Mg3B2N4 in #68; DFT-HSE06; theoretical energy band gap 3.03 eV
NiW4S8 in #186; DFT-HSE06; theoretical energy band gap 0.69 eV
BaNb2O6 in Pbam; DFT-HSE06; theoretical energy band gap 4.08 eV; vs measured: BaNb2O6 (C2221): band gap = 3.84 eV (powder, diffuse reflectance)
MgHf2B3 in #164; DFT-r2SCAN; theoretical energy band gap 0.00 eV